{"compound": "Zn2InAl3O8", "space_group": "Cm", "method": "MACE-MPA-0+D3(BJ) (machine-learned potential)", "ΔE_f [eV per atom]": -2.46}
{"compound": "cubic ZrN", "method": "AM05", "volume [Å3/atom]": 11.8, "observed": "volume = 11.99 Å³/atom (diffraction)"}
{"compound": "body-centered cubic Mo", "system": "(110) surface plane, t_film = 6.7 Å", "method": "optB86b-vdW", "E_vac − E_F [eV]": 4.88, "observed": "work function = 4.95 eV ((110) face)"}
{"compound": "1T-PtSSe", "method": "MS2", "remark": "doubtful: it includes the strain energy of another functional's geometry", "ΔE_f [eV per atom]": -0.31}